{"compound": "LaMgCu", "space_group": "P-62m", "method": "PBE", "density [g/cm³]": 5.22, "energy above competing phases [meV/atom]": -5, "cohesive energy [eV/atom]": 3.27, "states at Fermi level [per eV per atom]": 1.00}
{"compound": "Au2Ga2Sb", "space_group": "P63/mmc, hexagonal", "method": "r2SCAN", "volume [Å³/atom]": 21.0}
{"compound": "H3PO2", "space_group": "Cmc21, orthorhombic", "method": "r2SCAN+rVV10", "formation energy [eV/atom]": -1.00, "experimental value": "H3PO2 (phase not stated): formation enthalpy -140 kcal/mol"}
{"compound": "La5NiSn2", "space_group": "Fmmm", "method": "r2SCAN", "remark": "the magnetic order is undecided", "largest atomic moment [μB]": 0.23, "magnetisation [T]": 0.04, "size of the spin polarisation at Fermi level [%]": 15}
{"compound": "Pa2W2O11", "space_group": "C2/m, monoclinic", "method": "r2SCAN", "formation energy [eV/atom]": -2.99}
{"compound": "Li2CoCl4", "space_group": "Cmmm, orthorhombic", "method": "r2SCAN+U", "largest atomic moment [μB]": 2.68, "magnetisation [T]": 0.00, "lead of parallel spins over the best other order [meV per magnetic atom]": -1, "experimental value": "ordered moment 2.1 μB (for Co, 1.5 K, zero-field neutron powder diffraction), saturation moment per atom 0.34 μB (powder, in a saturating field, 2.5 K, SQUID magnetisation at 70 kOe)"}
{"compound": "CaMgAu", "space_group": "Pnma, orthorhombic", "method": "PBE", "density [g/cm³]": 6.02, "energy above competing phases [meV/atom]": -78, "cohesive energy [eV/atom]": 2.82, "states at Fermi level [per eV per atom]": 0.51}
{"compound": "LaPdBi", "space_group": "P63mc, hexagonal", "method": "HSE06", "calculated band gap [eV]": 0.00, "experimental value": "LaPdBi (F-43m): band gap 0.05 eV (polycrystal, thermal activation of resistivity above room temperature)"}
{"compound": "BeGaAsTe", "space_group": "P3m1", "method": "HSE06", "calculated band gap [eV]": 1.54}
{"compound": "vacancy-ordered double perovskite rubidium hexabromostannate", "space_group": "Fm-3m, cubic", "method": "vdW-DF-cx", "volume [Å³/atom]": 33.5}
{"compound": "BaAc2Th2O8", "space_group": "R-3m, rhombohedral", "system": "start: r²SCAN", "method": "GW (G0W0@r2SCAN)", "calculated band gap [eV]": 4.73}
{"compound": "Cu2CrF9", "space_group": "C2/c, monoclinic", "method": "r2SCAN+U", "volume [Å³/atom]": 11.0}
{"compound": "LaAgO2", "space_group": "Pnma, orthorhombic", "method": "r2SCANh", "formation energy [eV/atom]": -2.37}
{"compound": "AgBr2", "space_group": "C2/m, monoclinic", "method": "HSEsol", "net magnetic moment [μB/atom]": 0.00}
{"compound": "TiZn", "space_group": "P4/mmm, tetragonal", "method": "r2SCAN", "shear modulus [GPa]": 68, "Young's modulus [GPa]": 171}
{"compound": "NiPdCu2", "space_group": "P4/mmm, tetragonal", "method": "r2SCAN", "volume [Å³/atom]": 12.2}
{"compound": "CaCdMn2O6", "space_group": "Pmn21, orthorhombic", "method": "HSE06", "calculated band gap [eV]": 2.09}
{"compound": "silicon mononitride", "space_group": "Cmc21, orthorhombic", "method": "PBE", "bulk modulus [GPa]": 164}
{"compound": "TcAl", "space_group": "P4/mmm, tetragonal", "method": "r2SCAN", "volume [Å³/atom]": 14.2}
{"compound": "CoFeO3", "space_group": "R3c, rhombohedral", "method": "r2SCAN", "largest atomic moment [μB]": 3.71, "magnetisation [T]": 0.00, "lead of parallel spins over the best other order [meV per magnetic atom]": -211}
{"compound": "Ag3TaS4", "space_group": "Pmn21, orthorhombic", "method": "HSE06", "calculated band gap [eV]": 2.34}
{"compound": "FeTiO(PO4)", "space_group": "C2/m, monoclinic", "method": "r2SCAN+U", "largest atomic moment [μB]": 3.47, "magnetisation [T]": 0.00, "lead of parallel spins over the best other order [meV per magnetic atom]": -10.5}
{"compound": "RbLi2YF6", "space_group": "P21/m, monoclinic", "method": "r2SCAN", "shear modulus [GPa]": 29, "Young's modulus [GPa]": 73}
{"compound": "RhBC2N2", "space_group": "P-4m2, tetragonal", "method": "r2SCAN", "net magnetic moment [μB/atom]": 0.00}